Computed values

## GeSnO3 [Amm2, orthorhombic]
PBE results
remark: without LO-TO splitting
ω_max(Γ): 658 1/cm

## 2H-WSe2, +1% (0001) biaxial strain, out-of-plane dimension fixed
PBE+D3(BJ) results
remark: without LO-TO splitting
ω_max(Γ): 302 1/cm
experiment: unstrained WSe2 (P63/mmc): highest zone-centre phonon = 310 cm⁻¹ (resonant Raman scattering)

## GeSi2 [I-4m2, tetragonal]
Tersoff (force field) results
remark: without LO-TO splitting
ω_max(Γ): 514 1/cm

## intermetallic MnFePtNi [P4mm, tetragonal]
PBEsol results
remark: without LO-TO splitting
ω_max(Γ): 266 1/cm

## magnesium zinc oxide Mg5Zn2O7 [I4/mmm, tetragonal]
SevenNet-l3i5 (machine-learned potential) results
remark: without LO-TO splitting
ω_max(Γ): 551 1/cm

## titanium vanadium carbide Ti2VC3 [Immm, orthorhombic]
PET-OMAD-S (machine-learned potential) results
remark: without LO-TO splitting
ω_max(Γ): 675 1/cm

## yttrium scandium aluminum nitride YScAlN3 [Imm2, orthorhombic]
MACE-MPA-0+D3(BJ) (machine-learned potential) results
remark: without LO-TO splitting
ω_max(Γ): 608 1/cm

## HfSiC2 [P6_3mc, hexagonal]
MACE-MPA-0 (machine-learned potential) results
remark: doubtful: it relaxed to a cell whose proportions differ from the given one's by over 8%; without LO-TO splitting
ω_max(Γ): 684 1/cm

## half-Heusler BiNiMg [F-43m, cubic]
LDA results
remark: without LO-TO splitting
ω_max(Γ): 220 1/cm

## Hg2SSe [P3m1, trigonal]
PBEsol results
remark: without LO-TO splitting
ω_max(Γ): 243 1/cm

## cesium gold silver chloride CsAuAgCl3 [Ama2, orthorhombic]
PBE results
remark: without LO-TO splitting
ω_max(Γ): 312 1/cm

## ruthenium niobium oxide RuNb3O8 [Immm, orthorhombic]
MACE-MPA-0 (machine-learned potential) results
remark: without LO-TO splitting
ω_max(Γ): 629 1/cm

## β-SiC, -1.5% strain applied along the [001] axis
vdW-DF-cx results
remark: without LO-TO splitting
ω_max(Γ): 809 1/cm
experiment: unstrained SiC (3C (zinc blende), F-43m): highest zone-centre phonon = 797.5 cm⁻¹ (292 K, FTIR reflectance)

## cadmium zinc oxide CdZnO2 [P3m1, trigonal], at a pressure of 10 GPa
PBEsol results
remark: without LO-TO splitting
ω_max(Γ): 604 1/cm

## intermetallic W2CoNi [P4/mmm, tetragonal]
MACE-MPA-0 (machine-learned potential) results
remark: not the ground state; without LO-TO splitting
ω_max(Γ): 180 1/cm

## BeSeO4 [I-4], on the lattice of BeSO4
r²SCAN results
remark: without LO-TO splitting
ω_max(Γ): 906 1/cm

## tungsten sulfide WS2, 2D form, -2% in-plane biaxial strain
PBEsol results
remark: without LO-TO splitting
ω_max(Γ): 447 1/cm

## hexagonal-diamond Ge [P63/mmc]
r²SCAN results
remark: without LO-TO splitting
ω_max(Γ): 300 1/cm
experiment: highest zone-centre phonon = 299 cm⁻¹ (4-layer polytype, powder, Raman)

## AlInPAs [R3m, rhombohedral], -1.5% (0001) biaxial strain, out-of-plane dimension fixed
PBEsol results
remark: without LO-TO splitting
ω_max(Γ): 398 1/cm

## intermetallic LiCdBi [F-43m, cubic]
PET-OMat-S (machine-learned potential) results
remark: without LO-TO splitting
ω_max(Γ): 205 1/cm

## PbSi5Ge6 [C2]
PET-OMAD-S (machine-learned potential) results
remark: without LO-TO splitting
ω_max(Γ): 391 1/cm

## cubic perovskite CdCsCl3
vdW-DF-C09 results
remark: without LO-TO splitting
ω_max(Γ): 244 1/cm

## Ga5PAs4 [I-4m2, tetragonal]
PET-MAD-S 1.6 (machine-learned potential) results
remark: without LO-TO splitting
ω_max(Γ): 349 1/cm

## yttrium niobium silicide YNbSi2 [Pmn2_1, orthorhombic]
PET-MAD-S 1.6 (machine-learned potential) results
remark: without LO-TO splitting
ω_max(Γ): 388 1/cm

## sodium lithium fluoride NaLi2F3 [I4/mmm, tetragonal]
PBE results
remark: without LO-TO splitting
ω_max(Γ): 464 1/cm

## Al2In6N7As [Cm, monoclinic]
PET-OMAD-S (machine-learned potential) results
remark: without LO-TO splitting
ω_max(Γ): 719 1/cm

## B1 AlN, biaxial ε_∥ = -0.8%, (111) plane
r²SCAN results
remark: without LO-TO splitting
ω_max(Γ): 495 1/cm
experiment: AlN (F-43m): highest zone-centre phonon = 646 cm⁻¹ (film, infrared spectroscopic ellipsometry)

## C5SiN8 [I-4, tetragonal]
PET-OMat-S (machine-learned potential) results
remark: without LO-TO splitting
ω_max(Γ): 1519 1/cm

## intermetallic Ba2Sn3 [Immm, orthorhombic]
MACE-MPA-0 (machine-learned potential) results
remark: without LO-TO splitting
ω_max(Γ): 112 1/cm

## lutetium nickel silicide LuNi2Si2 [I4/mmm, tetragonal], biaxial ε_∥ = -1%, (001) plane
r²SCAN results
remark: without LO-TO splitting
ω_max(Γ): 426 1/cm

## indium gallium telluride InGa5Te6 [Cm, monoclinic]
PET-MAD-S 1.6+D3(BJ) (machine-learned potential) results
remark: without LO-TO splitting
ω_max(Γ): 286 1/cm

## titanium nitride TiN [Fm-3m, cubic], keeping the HfN lattice
PBE results
remark: without LO-TO splitting
ω_max(Γ): 302 1/cm